Computed values

Sc3SeS2 in Cmcm was studied in SevenNet-l3i5 (machine-learned potential), where its isotropic shear modulus μ (Hill approximation) equals 38.00 GPa, its Hill-averaged Young's modulus equals 100.6 GPa, its highest Gamma-point phonon wavenumber of the calculated cell equals 289.1 cm^-1, its mixing enthalpy with respect to P63/mmc ScS and P63/mmc ScSe equals -3.133 meV/atom, its VRH Poisson's ratio equals 0.323 and its isotropic aggregate VP equals 5.986 km/s.

rhombohedral ordered Hg0.2Zn0.8Te in R3m, no. 160 was studied in Stillinger-Weber (force field) (remark: without LO-TO splitting), where its highest optical phonon frequency at Γ equals 275 cm^-1.

tetragonal ordered MgS0.2Te0.8 in I-4m2, no. 119 was studied in DFT-PBEsol (remark: without LO-TO splitting), where its highest optical phonon frequency at Γ equals 306 cm^-1.

As measured, MgTe (P63mc) at ambient pressure has a volume of 32.42 Å³/atom (diffraction). rhombohedral magnesium telluride in R3m, no. 160 (at 0.5 gigapascals) was studied in DFT (LDA), where its cell volume per atom equals 31.9 Å³ per atom.

hexagonal ReIr3 in P63/mmc, no. 194 was studied in DFT-r2SCAN, where its e-ph resistivity at 300 K (I ∥ ab) equals 21.59 μΩ·cm, its phonon-limited resistivity along the c axis at 300 K equals 22.48 μΩ·cm, its dimensionless electron–phonon coupling λel-ph equals 0.680 and its conduction-electron mean free path at 300 K equals 3.771 nm.

monoclinic B2Si3GeP2 in C2, no. 5 was studied in MACE-MPA-0 (machine-learned potential), where its formation energy per atom equals -0.08 eV/atom.

cubic YTiIrZn in F-43m, no. 216 was studied in DFT-r2SCAN, where its formation energy per atom equals -0.46 eV/atom.

rhombohedral YLiAu4 in R3m, no. 160 was studied in DFT-PBEsol, where its lowest Γ-point phonon frequency excluding acoustic modes (imaginary reported as negative) equals 44.84 cm^-1, its e-ph resistivity at 300 K (I ∥ ab) equals 53.07 μΩ·cm, its phonon-limited resistivity along the c axis at 300 K equals 130.3 μΩ·cm, its dimensionless electron–phonon coupling λel-ph equals 0.444 and its conduction-electron mean free path at 300 K equals 3.969 nm.